At the BLYP level, cubic aluminum niobate (space group F-43m, cubic) shows a lowest zone-centre optic mode frequency (negative when imaginary) of 54.69 cm^-1.

At the DFT-PBEsol level, TaCo2Al (space group Fm-3m) shows an E_f of -0.48 eV/atom.

At the MACE-MPA-0 (machine-learned potential) level, rhombohedral Ca2Cl6CsIn (space group R3, rhombohedral) shows a C44 of 12.44 GPa, a polycrystalline Poisson's ratio ν (Hill average) of 0.314, a longitudinal wave speed c_L in a polycrystal of 3.538 km/s, a v_t (polycrystal) of 1.843 km/s and an elastic-constant Debye temperature T_D of 193.6 K.

At the r²SCANh level, orthorhombic As2Mg3PRbZn (space group Pmm2, orthorhombic) shows a computed lowest direct band-gap energy E_dir of 2.021 eV.

According to DFT-PBEsol, orthorhombic BPd2 (space group Pnnm, orthorhombic) has a DOS within ~0.2 eV of E_F of 0.268 states/eV per atom.

According to MACE-MPA-0 (machine-learned potential), tetragonal Au3W (space group P4/nmm, tetragonal) has a cell volume per atom of 17.7 Å^3/atom.

At the DFT-r2SCAN level, rhombohedral CdIn2O6Si (space group R3, rhombohedral) shows an E_f of -1.97 eV/atom.

According to MACE-MPA-0 (machine-learned potential), hexagonal Cu6GeLi (space group P-6m2, hexagonal) (remark: without LO-TO splitting) has a highest optical phonon frequency at Γ of 388 cm^-1.

At the PET-MAD-S 1.6 (machine-learned potential) level, cubic IrPd7 (space group Fm-3m, cubic) shows a longitudinal wave speed c_L in a polycrystal of 4.728 km/s, a v_t (polycrystal) of 2.215 km/s and an elastic-constant Debye temperature T_D of 302.9 K.

According to DFT-PBEsol, tetragonal MgPt2SrZr (space group I-4m2, tetragonal) has a lowest zone-centre optic mode frequency (negative when imaginary) of 92.64 cm^-1, a phonon-limited basal-plane resistivity at 300 K of 44.82 uOhm cm, a 300 K lattice-scattering resistivity along c of 52.44 uOhm cm, a λ_e-ph of 0.391 and a mean free path l_e of conduction electrons at 300 K of 4.289 nm.

At the HSE12s level, tetragonal Ba3In2O5Se (space group P4/mmm, tetragonal) shows a bulk elastic modulus of 84 GPa.

At the DFT-r2SCAN level, Ti3Mo2Al (space group P4/mmm) shows a cell volume per atom of 16.0 Å^3/atom.

At the SG4 level, gamma''-NbNi3 (space group I4/mmm, tetragonal) (+1% [110] uniaxial strain) shows a DOS within ~0.2 eV of E_F of 0.419 states/eV per atom, an average Fermi velocity of 4.019 10⁵ m/s, an energy relative to the unstrained structure of 0.949 meV atom⁻¹ and a uniaxial stress (tension positive) of 2.710 GPa.

At the DFT-PBEsol level, monoclinic HgMg3O4 (space group C2/m, monoclinic) shows a cell volume per atom of 10.7 Å^3/atom.

According to TASK, wurtzite cadmium sulfide (-2% [11-20] uniaxial strain) has a computed band-gap energy of 2.65 eV. In experiments on unstrained CdS (P63mc), the band gap is 2.45 eV (298 K).

According to DFT-PBEsol, Ni2ZrGe2 (space group I4/mmm) has a C33 of 252.8 GPa, a C44 of 71.98 GPa, a Drude plasma energy ħω_p averaged over directions of 4.889 eV, a free-carrier plasma energy in the ab plane of 4.299 eV, a Drude plasma frequency for light polarized along c of 5.896 eV and a ⟨ρλ⟩ (orientational average) of 10.37 10⁻¹⁶ Ω m².

At the DFT-r2SCAN level, monoclinic CoCuNi2 (space group P2/m, monoclinic) shows a total magnetic moment per atom of 0.78 μB/atom.

At the DFT-PBEsol level, AuCu3Hg4 (space group P4/mmm) shows a bulk elastic modulus of 117 GPa.

According to DFT-PBEsol, triclinic AuGaSnZr (space group P-1, triclinic) has a unit cell dimension a of 4.021 angstrom, a unit-cell edge length b of 4.208 angstrom, a unit-cell parameter c of 4.449 angstrom, a theoretical density of 10.51 g/cm³, a mean nearest-neighbour distance of 2.910 angstrom and an average distance d_avg from Au to the 12 nearest atoms of 2.990 angstrom.

At the DFT-HSE06 level, orthorhombic BaSn2 (space group Imma, orthorhombic) shows a cell volume per atom of 33.9 Å^3/atom. When BaSn2 (P-3m1) is measured, the volume is 34.65 Å³/atom (293 K, diffraction).

According to DFT-HSE06, tetragonal BiTi2V (space group P4/mmm, tetragonal) has a computed band-gap energy of 0.00 eV.

At the PET-MAD-S 1.6+D3(BJ) (machine-learned potential) level, cubic AlAs8In7 (space group F-43m, cubic) shows a cell volume per atom of 27.2 Å^3/atom.

At the WC level, cubic Cd3O4Zn (space group P-43m, cubic) (+1% biaxial strain parallel to (110), zero out-of-plane strain) shows a lowest zone-centre optic mode frequency (negative when imaginary) of 76.69 cm^-1.

According to MN12-L, CaAg2La (space group Fm-3m) (on the lattice of CaMg2La) has a DOS within ~0.2 eV of E_F of 0.910 states/eV per atom and an average Fermi velocity of 3.914 10⁵ m/s.

According to EAM (force field), orthorhombic Pd2Ti3W (space group Cmmm, orthorhombic) (at p = 4.5 GPa) (remark: doubtful: it relaxed to a cell whose proportions differ from the given one's by over 8%; without LO-TO splitting) has a highest optical phonon frequency at Γ of 271 cm^-1.

At the SevenNet-0 (machine-learned potential) level, orthorhombic CMo3NRu (space group Imm2, orthorhombic) (remark: without LO-TO splitting) shows a highest optical phonon frequency at Γ of 533 cm^-1.

According to DFT-r2SCAN, tetragonal AuPd2Sn (space group P4/mmm, tetragonal) has a cell volume per atom of 16.8 Å^3/atom.

At the DFT (LDA) level, TiIrAgAl6 (space group P4mm) (on the lattice of TiIrCuAl6) shows a DOS within ~0.2 eV of E_F of 0.389 states/eV per atom.

According to PET-OMAD-S (machine-learned potential), RbKPdH2 (space group I4mm) has a cell volume per atom of 21.6 Å^3/atom.

According to evGW0@r²SCAN, tetragonal AlBrO4Sb2 (space group P4/mmm, tetragonal) has a computed lowest direct band-gap energy E_dir of 2.829 eV and a median of the optical transition energies of 6.943 eV.

At the MACE-MPA-0 (machine-learned potential) level, monoclinic MoNiSi2 (space group Cm, monoclinic) shows a cell volume per atom of 12.8 Å^3/atom.

At the DFT-PBEsol level, KTaF6 (space group Fm-3m) shows a cell volume per atom of 23.4 Å^3/atom.